Computed values

[PET-OMAD-S+D3(BJ) (machine-learned potential)] BiSbSeTe2 in P2/m, +0.75% uniaxial strain along [010]: cell volume per atom = 29.0 Å3/atom
[MACE-MPA-0 (machine-learned potential)] ordered Ta0.25Nb0.75 in Cmcm, orthorhombic: softest optical mode frequency at q = 0 (negative if unstable) = 90.49 cm-1
[HSE06] Au2ZrAl in P4/mmm, tetragonal, at the lattice parameters of Au2AgAl: calculated energy gap = 0.00 eV
[GAM] CuAl2 in P2/m, monoclinic: cell volume per atom = 14.3 Å3/atom [expt.: CuAl2 (I4/mcm): volume 14.96 Å³/atom (diffraction)]
[SOGGA] Sc2SeO in R-3m, rhombohedral: ΔEf = -2.21 eV atom⁻¹
[HSE06+D3(BJ)] HfPt3S8 in P-3m1, trigonal, +3% biaxial strain parallel to (0001), zero out-of-plane strain: calculated Eg (direct) = 1.597 eV, ΔE vs. the undeformed cell = 27.11 meV atom⁻¹, average in-plane stress (σxx + σyy)/2 (tensile > 0) = 7.535 GPa
[PBEsol] KSrCO3F in P-6m2, hexagonal: cell volume per atom = 15.9 Å3/atom [expt.: volume 16.07 Å³/atom (293 K, diffraction)]
[SG4] BaAs in C2/m: cell volume per atom = 31.8 Å3/atom